DFT results

According to HSE06, Ba2SrFeSn2O9 (P3m1) has a calculated band gap of 0.00 eV.
At the r2SCAN level, MgScHf (P4/nmm) shows a calculated band gap of 0.00 eV.
At the PBEsol level, the (11-20) facet of AuInBi (P63mc) (6.7 Å thick layer) shows a calculated band gap of 0.00 eV.
At the HISS level, the (010) facet of Co4Pt3Ni (Immm) (3.7 Å thick layer) shows a calculated band gap of 0.00 eV.
According to r2SCAN, the (110) facet of NaCl-type GaTe (8.2 Å thick layer) has a calculated band gap of 0.00 eV. As measured, bulk GaTe (monoclinic layered, C2/m) has a band gap of 1.66 eV (photoluminescence).
According to HSE06, Zr2ScIr6Co3 (C2/m) (remark: doubtful: it relaxed to a cell whose proportions differ from the given one's by over 8%) has a calculated band gap of 0.00 eV.
At the r2SCAN level, YTa2Ge2 (I4/mmm) shows a calculated band gap of 0.00 eV.
At the HSEsol level, Nb4InC2Se (P-6m2) shows a calculated band gap of 0.00 eV.